Computed values

When Hf9Mn4Fe [P6_3/mmc, No. 194] is calculated with GGA-PBE, the ΔE_f is -0.12 eV per atom.
We ran GGA-PBE on Mn2PBr [R-3m, No. 166] and found that its m_h* (harmonic average over directions) is 0.649 m₀ and its largest atomic spin magnetic moment is 3.764 μB.
We ran LDA on LaPd2In [P63/mmc] (at 4 GPa) (remark: doubtful: the average over energy may be far from the value at the Fermi level itself, and can even change the other way) and found that its near-Fermi-level density of states (DOS, window half-width ≈ 0.2 eV) is 0.523 states/eV per atom.
When ZrSiO4 [Pmma] is calculated with GGA-PBE, the mass per unit volume is 2.164 g cm⁻³, the average nearest-neighbor distance ⟨d_NN⟩ is 1.734 Å, the cell parameter a is 5.578 Å, the b-axis length is 5.969 Å, the cell length c is 8.449 Å and the avg. NN distance at the Zr site (4 neighbors) is 1.952 Å. In experiments on ZrSiO4 (zircon, I41/amd), the density is 4.669 g/cm³ (298 K, X-ray diffraction).
We ran RPBE on NiCuAl2 [Cm, No. 8] and found that its computed band gap E_g is 0.00 eV.
When ScTaSbP [P-6m2] (P-6m2 order with 5% unlike pairs) is calculated with MACE-MPA-0 (machine-learned potential), the E − E(P-6m2 order, 30% unlike pairs) is 8.050 meV atom⁻¹.
We ran PBEsol+D3(BJ) on chalcopyrite CuGaSe2 (+1% [001] uniaxial strain, lateral dimensions fixed) (remark: without LO-TO splitting) and found that its ω_max(Γ) is 252 cm^-1. When unstrained CuGaSe2 (I-42d) is measured, the highest zone-centre phonon is 257 cm⁻¹ (polarised infrared reflectivity).
When NbPtSe4 [P2/m, No. 10] is calculated with PBE+D3(BJ), the shortest Nb–neighbor distance in the first coordination shell is 2.567 Å and the maximum first-shell bond length around niobium is 2.612 Å.